First-principles data

1. HfIrGe (space group Pnma): DFT (PBE) total magnetic moment per atom 0.00 μ_B/atom
2. YMoB4 (space group Cmmm): r2SCAN meta-GGA theoretical density 5.96 g/cm³, cohesion energy 6.42 eV per atom, electronic DOS g(EF) 0.046 per eV per atom
3. Ruddlesden-Popper Ba2PbO4, gap: HSE06, wavelength: 589, thickness: 500: r2SCAN with independent particles and HSE06's gap, where absorption reaches 1 per μm (remark: by direct transitions alone, 0.70 eV above the indirect gap) threshold energy hν for an absorption coefficient of 1 per micron 3.13 eV
4. LaMoRu4Ge3 (space group I4mm): r2SCAN meta-GGA modulus of elasticity in shear 80.2 GPa, E-modulus 208 GPa
5. Li7Al (space group Fm-3m): DFT (PBE) atomic volume 17.9 Å3/atom
6. AgPbOBr (space group P4/nmm): r2SCAN+rVV10 theoretical density 7.71 g/cm³, E_hull (compound itself excluded from the hull) 9 meV/atom, cohesion energy 3.50 eV per atom
7. NaCrH4 (space group R3): r2SCAN meta-GGA theoretical density 1.73 g/cm³, cohesion energy 2.39 eV per atom
8. CoCl2 (space group P-3m1): r2SCAN+rVV10 largest atom-resolved magnetic moment 2.57 μ_B, spontaneous magnetization 0.30 T, energetic preference for ferromagnetism over the lowest-lying alternative ordering -34 meV per magnetic atom [observed: CoCl2 (R-3m): ordered moment = 3 μB (for Co, by neutron diffraction)]
9. RbAuC2 (space group P4/mmm): HSE06 hybrid DFT calculated minimum direct band gap 3.09 eV
10. tistarite (Ti2O3), spin polarization neglected: r2SCAN+U K0 215 GPa [observed: Ti2O3 (α-Al2O3 type, R-3c): bulk modulus = 207.63 GPa (296 K, adiabatic, Hill average of single-crystal constants, ultrasonic pulse)]
11. Li2MnTeO6 (space group P-31c): HSE06 hybrid DFT calculated minimum direct band gap 4.54 eV
12. K2Cr3F9 (space group Amm2): r2SCAN+U calculated electronic band gap 0.54 eV